Calculated properties

crystal; symmetry; method; volume [Å3/atom]; experiment
LiSbSe2; I41/amd, tetragonal; MS-B86bl; 23.3; -
MnCo8; I4/mmm; DFT (PBEsol); 10.6; -
AlAuNb; P63/mmc, hexagonal; DFT (r2SCAN); 16.7; -
ZrNi; I4/mmm, tetragonal; DFT (PBEsol); 15.8; ZrNi (Cmcm): volume = 16.65 Å³/atom (diffraction)